r²SCAN gives Cl5 Cu4 K1 (I-4, tetragonal) a net spin moment of 0.00 μB per atom.
r²SCAN gives Co2 Mn2 N1 (P4/mmm, tetragonal) an average volume per atom of 11.4 Å³/atom.
r²SCAN gives CsCl-type ZrZn a shear modulus of 53 GPa and a Young's modulus of elasticity of 138 GPa.
HSE06 gives Br1 Cl2 I1 Zr2 (P-1, triclinic) a calculated lowest direct bandgap of 0.76 eV.
HSE06 gives alpha-quartz BeF2 (P3121) a calculated band-gap energy of 10.91 eV.
evGW0 predicts that BiTeBr (bismuth telluride bromide) (P3m1, trigonal) has a calculated band-gap energy of 1.93 eV. Measurements on it find a band gap of 0.54 eV.
r²SCAN+rVV10 gives O6 P2 Pb1 (P-1, triclinic) an average volume per atom of 13.9 Å³/atom. When O6 P2 Pb1 (P21/c) is measured, the volume is 13.91 Å³/atom (diffraction).
r²SCAN+rVV10 gives Ir1 S1 Si1 (Pc, monoclinic) an average volume per atom of 15.7 Å³/atom.